First-principles data

Formula & Symmetry & System & Method & Remark & Result & experimental value \\
\hline
Ag2 Co1 Ge1 Se4 & #31 & spins up-up-down-down & HISS & - & max. atomic spin moment m$_{s}$ 2.460 μ_B & - \\
Fe2 Mg1 O9 Sr3 & #164 & on the lattice of Ba3MgFe2O9 & TASK & - & max. atomic spin moment m$_{s}$ 2.862 μ_B & - \\
Co1 F2 Hg1 & #166 & spins parallel & PBEsol & - & max. atomic spin moment m$_{s}$ 2.501 μ_B & - \\
Ba1 Mo2 O4 & #141 & - & r²SCAN & - & max. atomic spin moment m$_{s}$ 2.294 μ_B & - \\
Mn1 S6 Y2 Zr1 & #146 & spins 120° spiral & LDA+U & - & max. atomic spin moment m$_{s}$ 4.261 μ_B; E − E(FM start) -5.304 meV per Mn atom & - \\
Co1 Mg2 O3 & #71 & - & r²SCAN & not the ground state; doubtful: a reported test of magnetic order or of stability may not show what is said of it & max. atomic spin moment m$_{s}$ 2.607 μ_B & - \\
Cr1 O2 Sr1 & #123 & +2% biaxial strain in the (100) plane, other dimensions held & optPBE-vdW & - & max. atomic spin moment m$_{s}$ 3.124 μ_B; elastic strain energy 7.564 meV atom⁻¹; direction-averaged in-plane stress σ$_{ip}$ (positive for tension) 4.508 GPa & - \\
Fe2 Sn1 Ti1 & #123 & on the lattice of TiFe2Al & rVV10 & - & max. atomic spin moment m$_{s}$ 0.000 μ_B & - \\
Cr2 O3 & #71 & spins parallel & r²SCAN & - & max. atomic spin moment m$_{s}$ 2.431 μ_B & Cr2 O3 (R-3c): ordered moment = 2.76 μB (for Cr, extrapolated to 0 K) \\
Ca2 O3 S3 V2 & #42 & - & r²SCAN & not the ground state; doubtful: it relaxed to a cell whose proportions differ from the given one's by over 8% & max. atomic spin moment m$_{s}$ 0.691 μ_B & - \\
trirutile CoTa$_{2}$O$_{6}$ & - & - & PBEsol & - & max. atomic spin moment m$_{s}$ 2.548 μ_B & - \\
Ce2O2Te & I4/mmm & - & PBEsol & doubtful & max. atomic spin moment m$_{s}$ 0.821 μ_B & - \\
CmS$_{2}$ & #11 & +1.6% uniaxial strain along [001] & HSE06 & - & max. atomic spin moment m$_{s}$ 6.773 μ_B & - \\
Cr1 Rb1 Se2 & #166 & spins up-up-down-down & PBEsol & - & max. atomic spin moment m$_{s}$ 2.876 μ_B; magnetic energy difference ΔE vs. the FM-start calculation 58.42 meV per Cr atom & - \\
Cl6 Cs1 Cu1 Ir1 & #149 & - & PBEsol & - & max. atomic spin moment m$_{s}$ 0.416 μ_B & - \\
Ni1 O3 Ti1 & #161 & - & HSE12s & not the ground state & max. atomic spin moment m$_{s}$ 1.765 μ_B & Ni1 O3 Ti1 (ilmenite, R-3): ordered moment = 2.25 μB (for Ni) \\
Hf2MnTe4 & C2/m & - & HSE06 & - & max. atomic spin moment m$_{s}$ 4.334 μ_B & - \\
Ba1 Cu1 F6 Ni1 & #5 & - & sX-LDA & - & max. atomic spin moment m$_{s}$ 1.847 μ_B; 50th-percentile optical transition energy 21.51 eV & - \\
Cs1 Mn1 O4 Rb2 & #82 & - & mBJ & - & max. atomic spin moment m$_{s}$ 1.384 μ_B & - \\
O8 Sn1 V3 & #3 & +0.75% biaxial strain in the (100) plane & HSE06 & - & max. atomic spin moment m$_{s}$ 1.050 μ_B & - \\
AgHoO2 & R-3m & on the lattice of NaHoO2 & r²SCAN & - & max. atomic spin moment m$_{s}$ 3.886 μ_B & - \\
Fe1 Mo1 O6 Sr2 & #87 & - & HSE06 & doubtful & max. atomic spin moment m$_{s}$ 4.052 μ_B & - \\
Na1 Se2 Ti1 & #15 & - & HSE06 & - & max. atomic spin moment m$_{s}$ 0.924 μ_B & - \\
Eu2ZnH6 & P-3m1 & - & HSE06 & - & max. atomic spin moment m$_{s}$ 6.807 μ_B & - \\
RbMnSb & P4/nmm & on the lattice of RbMnBi & LDA & - & max. atomic spin moment m$_{s}$ 3.700 μ_B & unstrained RbMnSb (P4/nmm): ordered moment = 4.22 μB (powder, for Mn, 9.9 K, neutron diffraction) \\
Mn1 S2 & #186 & -1.2% biaxial strain in the (0001) plane & HSE06 & - & max. atomic spin moment m$_{s}$ 3.334 μ_B & unstrained Mn1 S2 (Pa-3): ordered moment = 5 μB (for Mn, 4.2 K) \\
Ca1 Cr2 O5 & #11 & on the lattice of SrCr2O5 & HSEsol & - & max. atomic spin moment m$_{s}$ 1.681 μ_B & - \\
C20H16Br4FeS8Se8 & P-1 & -2.4% biaxial strain in the (010) plane & HSE06+D3(BJ) & - & max. atomic spin moment m$_{s}$ 3.997 μ_B & - \\
Cd1 Cr1 F6 Tl1 & #149 & - & sX-LDA & - & max. atomic spin moment m$_{s}$ 3.043 μ_B & - \\
Br2 Co1 Cr1 S2 & - & freestanding sheet, -1% uniaxial strain along a shortest lattice vector & PBEsol & - & max. atomic spin moment m$_{s}$ 2.809 μ_B; elastic strain energy 0.854 meV atom⁻¹; uniaxial stress as force per unit width (positive for tension) -1.015 N/m & - \\
Cl6 Cu2 Mo1 & #148 & - & HSE06 & - & max. atomic spin moment m$_{s}$ 1.783 μ_B & - \\
KAg2MnO3 & Pnma & - & r²SCAN & - & max. atomic spin moment m$_{s}$ 3.790 μ_B & - \\